First-principles data

1. ZrMn4Cu [F-43m]: GGA-PBEsol atomic volume 12 Å3/atom
2. NbTiN2 [Pmc21]: r²SCAN atomic volume 10 Å3/atom
3. trigonal Cd1 Na2 S1 Te1 [P3m1, trigonal]: GGA-PBEsol atomic volume 26 Å3/atom
4. monoclinic Cd2 Pb2 S1 Se1 Te2 [Pm, monoclinic]: DFT-LDA atomic volume 26 Å3/atom
5. tetragonal Zr-Ru-In compound Zr$_{2}$RuIn [P4/mmm, tetragonal]: GGA-PBEsol atomic volume 19 Å3/atom
6. monoclinic rubidium iridium oxide (Rb$_{4}$IrO$_{4}$) [C2/m, monoclinic]: r²SCANh atomic volume 21 Å3/atom
7. Ba3Sr4O7 [Immm], -1.2% uniaxial strain along [001]: r²SCAN atomic volume 19 Å3/atom
8. tetragonal lanthanum palladium silicide (LaPdSi) [I4$_{1}$md, tetragonal], uniaxial strain ε = +1.5% along [110]: r²SCAN atomic volume 23 Å3/atom
9. Rb2CaCl2I2 [I4/mmm], +1% biaxial strain in the (001) plane: PET-MAD-S 1.6 (machine-learned potential) atomic volume 39 Å3/atom
10. orthorhombic Ti [Fddd, orthorhombic]: r²SCAN+SOC atomic volume 17 Å3/atom; vs observed: Ti (P63/mmc): volume = 17.66 Å³/atom (diffraction)
11. trigonal Cd1 S5 Se3 Zn7 [P3m1, trigonal]: GGA-PBEsol atomic volume 21 Å3/atom
12. orthorhombic Ba-Sr-Sc compound Ba$_{2}$SrSc [Pmmm, orthorhombic]: GGA-PBEsol atomic volume 43 Å3/atom